Calculated properties

| compound | space group | system | theory | volume [Å3/atom] | measured |
|---|---|---|---|---|---|
| Ca2WAl | Cmcm | - | r²SCAN | 29.4 | - |
| GaVO3 | C2/m | - | r2SCAN+U | 10.5 | - |
| Ta2Si | I4/mcm | no spin | r²SCAN | 16.0 | - |
| Hf2Ti2Pd | I4/mmm | - | r²SCAN | 18.6 | - |
| LaCuSiTe4 | Cmm2 | - | r2SCAN+rVV10 | 30.5 | - |
| Pr2Cd3Sb4 | Pm | no spin | r2SCAN+rVV10 | 31.0 | - |
| half-Heusler TiIrAs | F-43m | - | GGA-PBEsol | 16.9 | - |
| TiNb2Fe4Sn | P4/mmm | - | r²SCAN | 14.8 | - |
| NiInGe | Cmce | - | r²SCAN | 16.9 | - |
| FeNi2Ge3 | Pnma | - | GGA-PBEsol | 13.0 | - |
| NiF2 | Pbcn | - | r2SCAN+rVV10 | 10.7 | NiF2 (P42/mnm): volume = 11.12 Å³/atom (diffraction) |
| BaCuCdAlSe4 | I-4 | - | r2SCAN+rVV10 | 25.3 | - |
| Ac2Cu2O5 | Pbam | - | r2SCAN+U | 13.3 | - |
| Sr2YCu2O6 | I4/mmm | - | r²SCAN | 12.8 | - |
| Y3O3TeCl | R3m | - | r2SCAN+rVV10 | 19.0 | - |
| ordered Cs0.25K0.5Li0.25Ge0.5Si0.5 | P212121 | - | r²SCAN | 31.0 | - |
| CoSi | Pnma | - | r²SCAN | 11.5 | - |
| Ca5CdNiSe7 | R3m | - | r²SCAN | 24.1 | - |
| Ca2SnPF3 | P-3m1 | - | r²SCAN | 18.1 | - |
| Cu3Au-type VPt3 | - | - | r²SCAN | 14.8 | volume = 14.59 Å³/atom (diffraction) |
| Ir4Ge3 | I4/mmm | - | r²SCAN | 15.6 | - |
| NaCrP2S6 | P21/c | - | r²SCAN | 23.0 | - |
| PdScAlTe5 | P3m1 | - | r2SCAN+rVV10 | 28.4 | - |
| Au2RuO6 | P-1 | - | r2SCAN+rVV10 | 14.9 | - |